Calculated properties

Calculations on LiSc(CN2)2 (P2/m) with r²SCAN+D4 yield a static dielectric constant ε0 of 15.3.
With hybrid DFT (HSE06), we obtain for YInSb2O8 (P2/c) a computed minimum vertical gap between the valence and conduction bands of 3.68 eV, a computed band gap in the presence of spin-orbit coupling of 3.69 eV, a crystallographic density Dx of 6.39 g/cc and a decomposition energy (negative if stable) of 28 meV per atom.
With r²SCAN, from the optical spectrum, we obtain for ScNi2Al (Fm-3m) an intraband plasma energy ħω_p of 5.41 eV.
With PBEsol, from the optical spectrum, we obtain for YAl2 (P6_3/mmc) (wavelength: 633, thickness: 10) an intraband plasma energy ħω_p of 3.75 eV.
With DFT (LDA), we obtain for Hf2BSe MAX phase a net spin moment of 0.00 Bohr magnetons per atom.
With DFT (r2SCAN), we obtain for Rb2BaNb2O7 (C2/m) a crystallographic density Dx of 5.41 g/cc, a decomposition energy (negative if stable) of -31 meV per atom and an E_coh per atom of 5.88 eV atom⁻¹.
With r²SCAN+rVV10, we obtain for ZrTeS2 (P2_1/m) a crystallographic density Dx of 5.04 g/cc, a decomposition energy (negative if stable) of 68 meV per atom and an E_coh per atom of 4.94 eV atom⁻¹.
Calculations on Zn3TeO6 (R3) with hybrid DFT (HSE06) yield a net spin moment of 0.00 Bohr magnetons per atom.
Calculations on Na5Si(PO4)3 (R32) with DFT-PBEsol yield an electronic dielectric constant of 2.57, a min ω_opt(Γ) of 45 cm⁻¹, a highest Γ-point phonon frequency including LO–TO splitting of 1166 cm⁻¹ and a polar coupling factor 1/ε(∞) − 1/ε(0) of 0.294.
With hybrid DFT (HSE06), we obtain for CsYTe2 (R-3m) a computed band-gap energy of 1.93 eV.
Measurements on LiAlSe2 (Pna21) find a band gap of 3.6 eV (powder, optical band gap). With hybrid DFT (HSE06), we obtain for LiAlSe2 (Pna2_1) a computed band-gap energy of 4.22 eV.
Calculations on Cs2PbSe2 (Ibam) with r²SCAN+rVV10 yield a ΔEf of -1.06 eV atom⁻¹.
Calculations on Sr4Sb2O (I4mm) with r²SCANh yield a ΔEf of -1.84 eV atom⁻¹.
Calculations on As8O11 (P-1) with r²SCAN with independent particles and G0W0's gap, where absorption reaches 1 per μm (remark: by direct transitions alone, 0.11 eV above the indirect gap) yield a photon energy at which the absorption coefficient reaches 1 μm⁻¹ of 4.63 eV.
With DFT-PBEsol, we obtain for HfTiSi (I4/mmm) a net spin moment of 0.00 Bohr magnetons per atom.
Experiment gives LaC2 (I4/mmm) a volume of 16.95 Å³/atom (diffraction). Calculations on tetragonal LaC2 (I4/mmm) with DFT (r2SCAN) yield a V/N of 17.1 Å3/atom.